Calculated properties

Task: estimate the HSE06 hybrid DFT result for BaSnS$_3$ [R$\bar{3}$c, no. 167].
Answer: mass density 4.657 g cm⁻³, mean nearest-neighbour (NN) spacing 2.667 Å, lattice constant a 7.236 Å, lattice parameter c 16.62 Å and mean distance between the tin site and the 6 closest atoms 2.561 Å
Experiment gives BaSnS3 (monoclinic) a density of 4.14 g/cm³ (experimental).

Task: estimate the r2SCAN meta-GGA result for MgV2O6 [C2/m].
Answer: volume per atom 13.0 A^3/atom
When it is measured, the volume is 11.28 Å³/atom (diffraction).

Task: estimate the optB88-vdW result for Ba2PCl [R-3m].
Answer: volume per atom 35.8 A^3/atom
Experiment gives it a volume of 35.15 Å³/atom (diffraction).

Task: estimate the r2SCAN meta-GGA result for lithium stannate [Cmmm, no. 65].
Answer: min. optical phonon freq. at Γ (imag. as negative) 243.2 cm-1